DFT results

- τ-MnAl (P4/mmm): WC electronic density of states near the Fermi level (within about 0.2 eV) 0.573 states/eV per atom, mean Fermi speed 4.640 10⁵ m/s, spin polarization around the Fermi energy -36.96 %, maximum spin magnetic moment on a single atom 2.415 μ_B [experiment: MnAl (τ, P4/mmm): ordered moment 1.94 μB (for Mn)]
- SnSSe, 2D sheet: DFT-PBEsol (remark: doubtful) EA 5.39 eV
- W13Ta3 (Amm2), at 2.5 GPa: DFT-PBEsol V/N 15.9 Å³ per atom
- Al5NiPt2Co2 (Amm2), -1.2% [010] uniaxial strain: DFT-HSE06 computed band gap E_g 0.00 eV
- rhombohedral S (R-3), +2.25% isotropic strain within the (0001) plane: HSE06+D3 computed minimum direct band gap 3.470 eV, directional harmonic mean hole mass ⟨1/m_h*⟩⁻¹ 2.813 m0, E(ε) − E(0) 0.960 meV atom⁻¹, mean biaxial stress (tension positive) 0.321 GPa
- LaHfNO2 (Pmma): DFT-PBEsol computed band gap E_g 1.27 eV [experiment: LaHfNO2 (Pnma): band gap 3.35 eV]
- AlRhMo2 (P4/mmm), constrained to the Mo2RhCo lattice: DFT-r2SCAN computed band gap E_g 0.00 eV
- CoGeO2 (Cm): rev-vdW-DF2 (remark: not the ground state) V/N 10.9 Å³ per atom
- TlAsP2S6 (P21): DFT-HSE06 computed band gap E_g 3.10 eV
- AlHf2 (Cmcm): DFT-HSE06 (remark: without LO-TO splitting) top zone-centre optical mode 280 cm-1
- In2GaAl2BAs6 (P1), P1 order with 55% unlike pairs: DFT-PBEsol V/N 22.7 Å³ per atom
- ordered ZnS0.5Se0.5 (P-4m2): r2SCAN+D3(BJ) (remark: doubtful: it includes the strain energy of another functional's geometry) formation energy from the elements -0.93 eV per atom